DFT results

ordered Mg₀.₅Hg₀.₅O (No. 166) | SCAN+rVV10 | calculated E_gap 2.2 eV
AuAsS (No. 62) | DFT (PBEsol) | θD from the mean sound velocity 144.4 K
rhombohedral perovskite lanthanum aluminate, -4.5% biaxial strain in the (0001) plane | r2SCAN meta-GGA | lowest q = 0 optical phonon frequency ν_opt (minus sign if imaginary) 154.1 1/cm | average high-frequency dielectric constant 4.463 | long-wavelength index of refraction (isotropic average) 2.113 | optical birefringence (extraordinary minus ordinary) -0.002; vs expt.: unstrained LaAlO3 (R-3c): refractive index 2 (at 1240 nm, spectroscopic ellipsometry); unstrained LaAlO3 (perovskite, R-3c): electronic permittivity 4.51 (single crystal, FTIR reflectivity with factorized TO-LO fit)
K3Cd2Cl7 (I4/mmm) | r2SCAN meta-GGA (remark: doubtful) | directionally averaged hole effective mass (harmonic mean) 1.843 m₀
ordered LiSr₀.₅Ca₀.₅Bi (No. 164) | HSE06 hybrid DFT | calculated minimum direct band gap 1.157 eV
HgBe3S3Se (R3m), -2% uniaxial strain along [11-20] | r2SCAN meta-GGA (remark: without LO-TO splitting) | highest-frequency Γ mode without LO–TO splitting 648 1/cm
MgAl₂Se₄ (No. 111) | r2SCAN meta-GGA | cell volume per atom 25 Å3/atom
ordered PdIn₀.₅Ga₀.₅ (No. 65) | HSE06 hybrid DFT | calculated E_gap 0.0 eV
VZr₂Se₃S₃ (No. 1) | r2SCAN meta-GGA (remark: doubtful: it includes the strain energy of another functional's geometry) | heat of formation -1.4 eV atom⁻¹
Rb₂NiBr₅ (No. 107) | DFT (PBEsol) | cell volume per atom 33 Å3/atom
BaAg2Sn2 (I4/mmm) | r2SCAN meta-GGA | crystallographic density Dx 7.255 g/cm³ | average distance from each atom to its closest neighbor 2.996 Å | lattice constant a 4.844 Å | c lattice constant 11.52 Å | avg. NN distance at the Sn site (5 neighbors) 2.830 Å; vs expt.: density 7.47 g/cm³ (ThCr2Si2 type, X-ray density, X-ray diffraction), a = 4.81, c = 11.35 Å (single crystal, single-crystal X-ray diffraction)
ordered ZnS₀.₂Te₀.₈ (No. 160), +2.25% shear strain between [11-20] and [0001] | HSE06 hybrid DFT | calculated E_gap 1.5 eV
NaSrAlH6 (F-43m), +1.5% shear strain between [001] and [110] | r2SCAN meta-GGA | average distance from each atom to its closest neighbor 1.925 Å | distance from sodium to the closest atom in its first coordination shell 2.599 Å | d_max from Na to its first coordination shell 2.634 Å
ordered Hf₀.₅Zr₀.₅B₂ (No. 71) | DFT (PBEsol) | longitudinal wave velocity of the polycrystalline aggregate 8.199 km/s | polycrystalline shear wave velocity 5.333 km/s | θD from the mean sound velocity 810.8 K
PbCaO2 (Pnma), at 8 GPa | r2SCAN meta-GGA | lowest q = 0 optical phonon frequency ν_opt (minus sign if imaginary) 34.87 1/cm | average high-frequency dielectric constant 5.332 | long-wavelength index of refraction (isotropic average) 2.309
Ti₃NbRu₄ (No. 123) | PET-OMat-S (machine-learned potential) | elastic stiffness constant C44 88.47 GPa | VRH Poisson's ratio 0.304 | longitudinal wave velocity of the polycrystalline aggregate 6.176 km/s | polycrystalline shear wave velocity 3.277 km/s | θD from the mean sound velocity 442.4 K